When FeCoNi₂ (C2/m) is calculated with SevenNet-l3i5 (machine-learned potential), the volume per atom is 10.8 Å³/atom.

When ScPb₂TaO₆ (Amm2) is calculated with DFT (r2SCAN), the volume per atom is 13.8 Å³/atom.

When wurtzite InN (P63mc) is calculated with MS2, the volume per atom is 15.7 Å³/atom. As measured, it has a volume of 15.39 Å³/atom (diffraction).

We ran DFT-PBEsol on cubic Mo₄GaSe₈ and found that its volume per atom is 19.9 Å³/atom. In experiments on Mo4GaSe8 (F-43m), the volume is 20.20 Å³/atom (65 K, diffraction).